With PBE0@PBE, we obtain for Zn3S2Se (P3m1) a calculated band gap of 3.45 eV.
With PBEsol, we obtain for CSnTeZn (#160) a volume of 21.4 Å³/atom.
With LDA, we obtain for a (001) slab of tetragonal rutile O2V (6.8-Å-thick slab) a work function of 4.74 eV. Measurements on O2V (P21/c) find a work function of 4.81 eV.
With PBEsol, we obtain for a neutral Ge interstitial in Si4Ge3Sn (P3m1) (32-atom cell) a density of states within about 0.4 eV of the Fermi level of 0.158 states/eV per atom.
Calculations on Hf4Sn2SiGeO16 (Pmmm) with PBEsol yield a calculated band gap of 1.83 eV.
Calculations on a (010) slab of intermetallic PtNiSn2 (#58) (10.6-Å-thick slab) with PBE yield a density of states within about 0.2 eV of the Fermi level of 0.523 states/eV per atom.
With PBEsol, we obtain for a (11-20) slab of CuAlTe2 (copper aluminum telluride) (#166) (7.9-Å-thick slab) a calculated smallest direct gap of 1.754 eV. Experiment gives bulk CuAlTe2 (I-42d) a band gap of 2.06 eV.
Calculations on a (010) slab of ordered TiSi0.5Ge0.5 (#12) (7.3-Å-thick slab) with PBEsol yield a work function of 4.05 eV.
With PBE, we obtain for a S_Cl center in K2PtCl4 (potassium platinum chloride) (#123) (1 of 16 replaced) a net spin moment of the cell of 1 μB and a largest spin moment on one atom of 0.302 μB.
With PET-OMat-S (machine-learned potential), we obtain for a Se_Te center (site 2 of 3) in PtSTe3Ti (#6) (1 of 12 replaced) (remark: doubtful: it includes the strain energy of another functional's geometry) a substitution energy of -0.04 eV.
Calculations on Zr3CuPd3Si2 (P-62m) with SevenNet-l3i5 (machine-learned potential) yield an elastic constant C44 of 59.42 GPa, a highest zone-centre vibration of the computed cell of 322.7 cm⁻¹ and an energy of mixing from Zr3Cu4Si2 and Zr3Pd4Si2 in the P31m structure of -50.42 meV/atom.
With SevenNet-l3i5 (machine-learned potential), we obtain for a (010) slab of PtNiSi2 (platinum nickel silicide) (#26) (17.6-Å-thick slab) a surface energy of 1.83 J/m2.